DFT results

[SOGGA] CoCu₃Pt₂ (No. 63): E_form = 0.0 eV/atom
[GGA-PBEsol] HfMgZn (No. 129): near-Fermi-level density of states (DOS, window half-width ≈ 0.2 eV) = 0.614 states/eV per atom, arithmetic mean of the Voigt and Reuss shear moduli = 39.30 GPa, VRH Young's modulus = 99.60 GPa, elastic modulus C11 = 113.4 GPa, elastic modulus C12 = 35.96 GPa, elastic modulus C13 = 63.60 GPa
[HSE] MnTe₄Zn₃ (No. 111), biaxial ε∥ = -1.6%, (110) plane: unit-cell edge length a = 6.201 angstrom, c-axis length = 6.107 angstrom, ρ_calc = 5.387 g/cm3, ⟨dNN⟩ = 2.656 angstrom, distance from zinc to the closest atom in its first coordination shell = 2.647 angstrom, distance from zinc to the furthest atom in its first coordination sphere = 2.666 angstrom
[MACE-MPA-0 (machine-learned potential)] BaCrF6 (R-3m), +0.5% biaxial strain in the (0001) plane: lowest q = 0 optical phonon frequency ν_opt (minus sign if imaginary) = 46.29 cm⁻¹
[GGA-PBEsol] CaLaO₆SbZn (No. 8): volume = 12 Å^3/atom
[PET-MAD-S 1.6 (machine-learned potential)] Cd₅HgSe₆ (No. 156): volume = 29 Å^3/atom
[GGA-PBEsol] In₂S₃ (indium sulfide) (No. 44), uniaxially strained by +1% along [100]: strain-induced change in total energy = 0.422 meV atom⁻¹, longitudinal stress in uniaxial tension (+) or compression (−) = 0.587 GPa
[AM05] pyrite-type silica (remark: without LO-TO splitting): ω_max(Γ) = 808 cm⁻¹; vs experiment: SiO2 (P42/mnm): highest zone-centre phonon = 966.2 cm⁻¹ (Raman)
[r²SCAN] Si₉Sn₇ (No. 160) (remark: doubtful; metallic, and in good metals electrons carry most of the heat; the lattice part leaves out scattering by electrons, so may be too high): lattice thermal conductivity (κxx + κyy + κzz)/3 at 300 K = 9.854 W m-1 K-1, lattice thermal conductivity perpendicular to the c axis at 300 K = 12.73 W m-1 K-1, average κL at 300 K (isotopically pure) = 10.46 W m-1 K-1
[vdW-DF-cx] RuZn6 (Fm-3m): near-Fermi-level density of states (DOS, window half-width ≈ 0.2 eV) = 0.387 states/eV per atom
[HSE] arsenopyrite-type AsFeTe: calculated bandgap energy = 1.7 eV
[HSE] Au₂CrIr (No. 123): near-Fermi-level density of states (DOS, window half-width ≈ 0.4 eV) = 0.536 states/eV per atom, electron spin polarization in an energy window around EF = 43.71 %, largest single-site spin moment (m_max) = 3.753 μ_B